DFT results

TM gives Mg4ZnO5 in #71 (at p = 8 GPa) a cell volume per atom of 9.0 Å³ per atom.

DFT (r2SCAN) gives CsKLi2ZrSe4 in #3 a cell volume per atom of 31.0 Å³ per atom.

MS-PBEl predicts that TiRu3 in #221 has a cell volume per atom of 14.0 Å³ per atom.

vdW-DF3-opt1 gives NaLi3HfS4 in #215 a cell volume per atom of 23.7 Å³ per atom.

r2SCAN+D3(BJ) gives MgAgS2O6 in #12 a cell volume per atom of 13.1 Å³ per atom.

hybrid DFT (HSE06) predicts that CaSn2S3 in #139 (under uniaxial strain of +1% in the [100] direction) has a cell volume per atom of 24.4 Å³ per atom.

DFT (r2SCAN) predicts that Sb2Te2Se in #11 has a cell volume per atom of 32.4 Å³ per atom. Experimentally, Sb2Te2Se (R-3m) has a volume of 30.32 Å³/atom (302 K, diffraction).

hybrid DFT (HSE06) predicts that Y4PAsBi2 in #10 has a cell volume per atom of 27.2 Å³ per atom.

DFT-PBEsol predicts that Al5PAs3Sb in #160 has a cell volume per atom of 23.5 Å³ per atom.

SCAN+rVV10 predicts that GaAl2BSb4 in #160 has a cell volume per atom of 26.3 Å³ per atom.

PET-OMat-S (machine-learned potential) gives B4 MgSe a cell volume per atom of 27.0 Å³ per atom.

DFT (r2SCAN) predicts that Mo2N in #58 has a cell volume per atom of 12.1 Å³ per atom. Measurements on Mo2N (I41/amd) find a volume of 11.76 Å³/atom (diffraction).

LAK gives RbMgBiBr6 in P312 a cell volume per atom of 36.9 Å³ per atom.

mBEEF gives TaPt in #129 a cell volume per atom of 16.1 Å³ per atom.

DFT (r2SCAN) gives MgHfPd2 in #123 a cell volume per atom of 17.4 Å³ per atom.

hybrid DFT (HSE06) gives YCu2Si2 in #139 a cell volume per atom of 15.7 Å³ per atom.

DFT-PBEsol predicts that Ni5AuSn6 in R-3 (at 12 GPa) has a cell volume per atom of 16.3 Å³ per atom.

DFT-PBEsol gives Sn3SiGe4 in Cm (at 1 GPa) a cell volume per atom of 26.3 Å³ per atom.

DFT (LDA) predicts that ZrCu3S4 in #215 has a cell volume per atom of 19.5 Å³ per atom.

SevenNet-0 (machine-learned potential) predicts that Hg2SnGeP4 in I-4 has a cell volume per atom of 24.8 Å³ per atom.

DFT (r2SCAN) predicts that ZrTiGe in #129 has a cell volume per atom of 18.1 Å³ per atom.

DFT (LDA) gives C11b Ti2Pd (under uniaxial strain of -1.5% in the [100] direction) a cell volume per atom of 15.0 Å³ per atom. In the lab, unstrained Ti2Pd (I4/mmm) shows a volume of 16.00 Å³/atom (diffraction).

MACE-MPA-0 (machine-learned potential) predicts that ZrNi6Al in #123 has a cell volume per atom of 12.3 Å³ per atom.

DFT (r2SCAN) predicts that In4PAsSb2 in #115 has a cell volume per atom of 31.1 Å³ per atom.